Calculated properties

| crystal | symmetry | system | method | remark | volume [Å³ per atom] | experiment |
|---|---|---|---|---|---|---|
| SrBi₄O₆Br₂ | I4/mmm | - | BEEF-vdW | - | 21.4 | - |
| YAB (YAl₃B₄O₁₂) | - | at 16 GPa | GGA-PBEsol | - | 8.4 | YAl3B4O12 (R32) at ambient pressure: volume 9.02 Å³/atom (diffraction) |
| Mn6NiBi2 | P-62m | - | LDA | doubtful: it relaxed to a cell whose proportions differ from the given one's by over 8% | 15.1 | - |
| PdAu | Fd-3m | - | EAM (force field) | - | 15.8 | - |
| Cu₂In₂SnSb | R3m | - | MS-B86bl | - | 21.7 | - |
| Ni3Pt4Cu | P4/mmm | at 5 GPa | GGA-PBEsol | - | 12.7 | - |
| Au₄SnSb | P4mm | - | GGA-PBEsol | - | 20.3 | - |
| PbSn2ZnTe4 | P4mm | at 8 GPa | r²SCAN | - | 27.1 | - |